WBO3 (P6322) | r2SCAN+U | computed band gap 3.40 eV
Al6Au5HgMg11LiO24 (P2/m) | HSE06 hybrid DFT | computed band gap 1.90 eV
Cs2NaSbF6 (Fm-3m) | HSE06 hybrid DFT | computed band gap 5.47 eV
Ca7(CN2)3F8 (C2/m) | DD-RSH-CAM | computed band gap 7.00 eV
SnCdYSbO7 (Imma) | HSE06 hybrid DFT | computed band gap 3.74 eV
BiAs3O6 (P4332) | HSE06 hybrid DFT | computed band gap 4.68 eV
Na6XeO8 (R-3) | HSE06 hybrid DFT | computed band gap 0.91 eV
Co4KTe4 (Amm2) | r2SCAN meta-GGA (remark: without spin-orbit coupling) | computed band gap 0.36 eV
Ta3S2 (Aem2) | r2SCAN+rVV10 | computed band gap 0.00 eV
AlTaO4 (I41/a) | HSE06 hybrid DFT | computed band gap 5.29 eV
InS9 (P-3) | HSEsol | computed band gap 2.93 eV
chalcopyrite copper thiogallate | HSE06 hybrid DFT | computed band gap 2.15 eV; vs observed: band gap 2.43 eV (chalcopyrite)
MgZnNiO3 (P3m1) | HSE06 hybrid DFT | computed band gap 4.05 eV
Ag2Zn2FeP3O12 (Cc) | DFT (PBEsol) | computed band gap 0.53 eV
MgAl2SiP4 (I-4) | HSE06 hybrid DFT | computed band gap 2.06 eV
thionyl difluoride (Pmn21) | r2SCAN+rVV10 | computed band gap 5.45 eV
chalcopyrite lithium indium disulfide | HSE06 hybrid DFT | computed band gap 3.27 eV; vs observed: LiInS2 (Pna21): band gap 3.56 eV (298 K)
HgBe3Te4 (C2) | HSEsol | computed band gap 2.42 eV
NbTlSe3 (Cmc21) | HSE06 hybrid DFT | computed band gap 0.00 eV
AgTlGeTe3 (P4/mcc) | HSE06 hybrid DFT | computed band gap 0.90 eV
MnW2B2 (Immm) | r2SCAN meta-GGA | computed band gap 0.00 eV
rhombohedral barium metatitanate (R3m) | r2SCANh | computed band gap 3.76 eV; vs observed: BaTiO3 (P4mm): band gap 3.3 eV (n-type)
HfI2 (P63/mmc) | HSE06 hybrid DFT | computed band gap 0.83 eV
SmSbOSe2 (Pnma) | HSE06+D3 (remark: 4f levels left out) | computed band gap 0.00 eV